Simulation summary

Crystal	Space group	System	Method	Calculated electronic band gap [eV]	measured
ZnSnN2	R3m	(11-20) surface, 5.1 Å film	LDA	0.18	-
MgO	Fm-3m	(001) surface, 4.3 Å film	PBE	3.30	bulk MgO (rock salt, Fm-3m): band gap 7.83 eV
tetragonal TiNbCN	P4/mmm	(110) facet, 4.3 Å film	r2SCAN	0.00	-
β-Ga2O3	C2/m	(100) surface, 18.2 Å film	HSE06@PBE	3.66	bulk Ga2O3 (β, C2/m): optical gap 4.7 eV (single crystal, (100) face, UV transmission)